Simulation summary

crystal; symmetry; system; experiment; method; remark; result
Ni4Si3Ge; Pm, monoclinic; (010) plane strained biaxially by -3.6%; -; DFT-r2SCAN; -; "electronic DOS in a window of about ±0.2 eV centered on the Fermi energy 0.245 states/eV per atom; average in-plane stress (σxx + σyy)/2 (tensile > 0) -6.720 GPa"
Sc3TaO7; C222_1, orthorhombic; (010) plane strained biaxially by +1.6%; -; DFT-PBE; -; hole eff. mass (directional harmonic avg.) 1.574 m_0
KNbO3; C2/m, monoclinic; -; KNbO3 (P4mm): volume 12.98 Å³/atom (diffraction); SevenNet-0 (machine-learned potential); -; mean atomic volume 16.3 Å³/atom
AuGaS2; P3m1, trigonal; fixed AuInS2 cell; -; DFT-PBE; -; "electronic DOS in a window of about ±0.2 eV centered on the Fermi energy 0.259 states/eV per atom; average vF 3.632 10⁵ m/s"
GeSi2N4; Pm, monoclinic; uniaxially strained by +1.6% along [001], zero transverse strain; -; SevenNet-0+D3(BJ) (machine-learned potential); -; "E_strain 3.080 meV atom⁻¹; uniaxial normal stress (compression negative) 5.536 GPa"
In2TeS; Ima2, orthorhombic; -1% [100] uniaxial strain; -; DFT-r2SCAN; -; computed smallest valence-to-conduction band gap at the same k-point 0.148 eV
AuSn8Sb; C222, orthorhombic; (010) plane strained biaxially by +0.75%; -; DFT-PBEsol; doubtful: the k-mesh, or the interpolation on it, may be too coarse; "distance from antimony to the closest atom in its first coordination shell 3.086 angstrom; largest Sb–ligand distance in the first coordination shell 3.187 angstrom"
LaY; P3m1, trigonal; applied [1-100]–[11-20] shear of +0.75%; -; DFT-r2SCAN; -; "average nearest-neighbor distance 3.611 angstrom; distance from yttrium to the closest atom in its first coordination shell 3.561 angstrom; largest Y–ligand distance in the first coordination shell 3.710 angstrom"
HfTi2Ni3Sn3; Imm2, orthorhombic; +0.8% [001] uniaxial strain; -; DFT-PBE; -; computed smallest valence-to-conduction band gap at the same k-point 0.592 eV
Hf3VO8; C2/m, monoclinic; +2% [010] uniaxial strain; -; CHGNet 0.3.0 (machine-learned potential); -; "E_strain 3.695 meV atom⁻¹; uniaxial normal stress (compression negative) 4.893 GPa"
ZrRe2O8; P-3m1, trigonal; fixed ZrMo2O8 cell; -; PBE+D3(BJ); doubtful; "average nearest-neighbor distance 1.805 angstrom; average Re-site bond length (4 nearest neighbors) 1.785 angstrom"
Mg2Mn9ZnO16; C2, monoclinic; -; -; PBE+U; -; mean atomic volume 11.4 Å³/atom
Zn3STe2; P-3m1, trigonal; -; -; PET-OMAD-S (machine-learned potential); without LO-TO splitting; highest optical phonon frequency at Γ 201 cm^-1
SnBiSbS4; I-4m2; at 2 GPa; -; optB88-vdW; -; mean atomic volume 25.7 Å³/atom
InGaAlSb3; Cm, monoclinic; -; -; PBE+D3; -; ΔHf -0.16 eV/atom
MgI2; R-3m; -2.4% biaxial strain in the (0001) plane, other dimensions held; -; vdW-DF; without LO-TO splitting; highest optical phonon frequency at Γ 280 cm^-1
PbSiCl6; C2, monoclinic; -2.4% [100] uniaxial strain; -; PBE+D3(BJ); -; "hole eff. mass (directional harmonic avg.) 2.442 m_0; E_strain 0.935 meV atom⁻¹; uniaxial normal stress (compression negative) -0.394 GPa"
HfZrS4; -; sheet, +3.6% uniaxial strain along a shortest lattice vector, other dimensions held; -; HSE06@PBE; -; computed smallest valence-to-conduction band gap at the same k-point 2.390 eV
CdSb2; P21/m; -; -; DFT-PBEsol; -; "crystallographic density Dx 7.200 g/cc; average nearest-neighbor distance 2.965 angstrom; unit-cell parameter a 5.342 angstrom; b 4.177 angstrom; c 7.360 angstrom; cell angle beta (conventional cell) 91.56 deg"
Ti2Pd2AlP; R3m; -; -; DFT-r2SCAN; -; ΔHf -0.68 eV/atom
In2GeSiO7; Cm; -; -; revPBE; -; electron band mass 0.30 m_0
SiSe2; P6_222, hexagonal; -; SiSe2 (Ibam): volume 28.25 Å³/atom (diffraction); DFT (LDA); -; mean atomic volume 30.4 Å³/atom
Co2AgCu2; R-3m, rhombohedral; applied [0001]–[1-100] shear of +2.25%; -; EAM (force field); -; "E_strain 0.554 meV atom⁻¹; shearing stress (τ) 0.595 GPa"
Ga3AsSb2; P3m1, trigonal; -; -; r2SCAN+D3(BJ)-ATM; -; mean atomic volume 26.5 Å³/atom